r2SCAN+U gives Cs2Cu2NiF6 (No. 12) a largest spin moment within a sphere of 1.74 μB.
r2SCAN+U gives NiCr2O4 (Ima2) a largest spin moment within a sphere of 2.45 μB and a best other order less best altermagnet of -7.7 meV per magnetic atom. Measurements on NiCr2O4 (Fddd) find an ordered moment of 1.83 μB (for Ni, 2 K, neutron powder diffraction).
r2SCAN meta-GGA gives Fe2Co4Ge2C (No. 139) a largest spin moment within a sphere of 2.60 μB and a best other order less best altermagnet of -171 meV per magnetic atom.
r2SCAN+U gives Ru-1212 (Sr2EuCu2RuO8) (No. 123) a largest spin moment within a sphere of 6.03 μB.
r2SCAN meta-GGA predicts that TiCoPd (No. 12) has a largest spin moment within a sphere of 1.65 μB.
r2SCAN meta-GGA gives Hf3FeGa3Ge2 (No. 189) a largest spin moment within a sphere of 1.22 μB.
r2SCAN+U+rVV10 predicts that RbKFe2Cl6 (No. 15) has a largest spin moment within a sphere of 3.48 μB and a best other order less best altermagnet of -0.5 meV per magnetic atom.
r2SCAN meta-GGA gives CaCoPtGe2 (I-4m2) a largest spin moment within a sphere of 1.43 μB.
r2SCAN meta-GGA predicts that Cu2FeSiSe4 (No. 121) has a largest spin moment within a sphere of 3.28 μB.
r2SCAN meta-GGA predicts that Y3Co4Ga4 (No. 217) has a largest spin moment within a sphere of 1.21 μB and a best other order less best altermagnet of -1.1 meV per magnetic atom.
r2SCAN+U gives NaCuRhF6 (No. 102) a largest spin moment within a sphere of 0.81 μB and a best other order less best altermagnet of -0.8 meV per magnetic atom.
r2SCAN meta-GGA predicts that Cs2CrH5 (No. 123) has a largest spin moment within a sphere of 2.23 μB.